A two-dimensional crystal of MoTe₂ was studied in r2SCAN+rVV10+SOC, where its wavenumber of the lowest-lying optical phonon at the Brillouin zone centre (negative if imaginary) equals 118.5 1/cm.

InGaN2 [P-4m2] (-3% biaxial strain in the (001) plane, other dimensions held) was studied in GGA-PBEsol, where its wavenumber of the lowest-lying optical phonon at the Brillouin zone centre (negative if imaginary) equals 140.0 1/cm.

Within GGA-PBEsol, rutile VO2 [P42/mnm] is found to have a wavenumber of the lowest-lying optical phonon at the Brillouin zone centre (negative if imaginary) of -236.3 1/cm.

Within PW91, ordered In₀.₅Ga₀.₅Sb [P3m1, #156] is found to have a wavenumber of the lowest-lying optical phonon at the Brillouin zone centre (negative if imaginary) of 33.00 1/cm.

Within PET-OMat-S (machine-learned potential), SnHfO₄ [Cmmm, #65] is found to have a wavenumber of the lowest-lying optical phonon at the Brillouin zone centre (negative if imaginary) of 56.20 1/cm.

1T-HfSe₂ was studied in PET-OMat-S+D3(BJ) (machine-learned potential), where its wavenumber of the lowest-lying optical phonon at the Brillouin zone centre (negative if imaginary) equals 88.29 1/cm.

Within MACE-MPA-0 (machine-learned potential), half-Heusler MgAgSb (under biaxial strain of +2.4% in the (001) plane, other dimensions fixed) is found to have a wavenumber of the lowest-lying optical phonon at the Brillouin zone centre (negative if imaginary) of 96.01 1/cm.

Cd₂PI [R3m, #160] ((0001) in-plane biaxial strain of +1.5%) was studied in PBE+D3(BJ), where its wavenumber of the lowest-lying optical phonon at the Brillouin zone centre (negative if imaginary) equals 34.06 1/cm.

L12 Pt3Sn [Pm-3m] (at 7.5 GPa) was studied in r²SCAN, where its wavenumber of the lowest-lying optical phonon at the Brillouin zone centre (negative if imaginary) equals 97.44 1/cm.

Within rev-vdW-DF2, Pb₂OS [P-4m2, #115] is found to have a wavenumber of the lowest-lying optical phonon at the Brillouin zone centre (negative if imaginary) of -128.1 1/cm.

KScNb₂O₆ [P4/mmm, #123] was studied in GGA-PBEsol, where its wavenumber of the lowest-lying optical phonon at the Brillouin zone centre (negative if imaginary) equals -167.6 1/cm.

Within r2SCAN+D3(BJ)-ATM, Zr₃Ge₃N₈ [Imm2, #44] is found to have a wavenumber of the lowest-lying optical phonon at the Brillouin zone centre (negative if imaginary) of 103.8 1/cm, a one-third of the trace of the high-frequency dielectric tensor of 8.244 and a zero-frequency electronic refractive index (directional average) of 2.871.

YAlO3 [R-3c] was studied in GGA-PBE, where its wavenumber of the lowest-lying optical phonon at the Brillouin zone centre (negative if imaginary) equals 25.28 1/cm, its one-third of the trace of the high-frequency dielectric tensor equals 4.238, its zero-frequency electronic refractive index (directional average) equals 2.059 and its birefringence n_∥ − n_⊥ relative to the optic axis equals -0.047. In experiments on YAlO3 (Pnma), the refractive index is 1.95 and the size of the birefringence is 0.017 (single crystal, at 589 nm). In experiments on YAlO3 (orthorhombic distorted perovskite (Pbnm), Pnma), the electronic permittivity is 3.7 (single crystal, along c, 300 K, spectroscopic ellipsometry).

ScAlO₃ [Cm, #8] was studied in SevenNet-l3i5 (machine-learned potential), where its wavenumber of the lowest-lying optical phonon at the Brillouin zone centre (negative if imaginary) equals 43.92 1/cm.

Within PET-OMat-S (machine-learned potential), MnFePtNi [Cmmm, #65] is found to have a wavenumber of the lowest-lying optical phonon at the Brillouin zone centre (negative if imaginary) of 75.41 1/cm.

NbMnFe4 [P-6m2] was studied in PET-OMat-S (machine-learned potential), where its wavenumber of the lowest-lying optical phonon at the Brillouin zone centre (negative if imaginary) equals 88.14 1/cm.

Within GGA-PBEsol, ZrVC₂ [P4/mmm, #123] is found to have a wavenumber of the lowest-lying optical phonon at the Brillouin zone centre (negative if imaginary) of 157.5 1/cm.

Li₂TaPO₆ [P4/m, #83] was studied in GGA-PBE, where its wavenumber of the lowest-lying optical phonon at the Brillouin zone centre (negative if imaginary) equals -526.6 1/cm.

BaAlSi [P-6m2, #187] ((0001) in-plane biaxial strain of -1%) was studied in PET-OMAD-S (machine-learned potential), where its wavenumber of the lowest-lying optical phonon at the Brillouin zone centre (negative if imaginary) equals 96.12 1/cm.

TiNbMo2O10 [P4mm] was studied in PET-OMat-S (machine-learned potential), where its wavenumber of the lowest-lying optical phonon at the Brillouin zone centre (negative if imaginary) equals 88.41 1/cm.

Within PET-OMat-S (machine-learned potential), RhCu [P-6m2] is found to have a wavenumber of the lowest-lying optical phonon at the Brillouin zone centre (negative if imaginary) of 105.8 1/cm.

HgTe [P6₄22, #181] was studied in GGA-PBE, where its wavenumber of the lowest-lying optical phonon at the Brillouin zone centre (negative if imaginary) equals -26.95 1/cm.

Within GFN1-xTB (tight binding), ordered Ga₀.₅Al₀.₅P [P3m1, #156] (at 0.5 GPa) is found to have a wavenumber of the lowest-lying optical phonon at the Brillouin zone centre (negative if imaginary) of 81.42 1/cm.

Within SevenNet-l3i5 (machine-learned potential), FeCoPt [Imm2] (remark: doubtful: it relaxed to a cell whose proportions differ from the given one's by over 8%) is found to have a wavenumber of the lowest-lying optical phonon at the Brillouin zone centre (negative if imaginary) of 109.1 1/cm.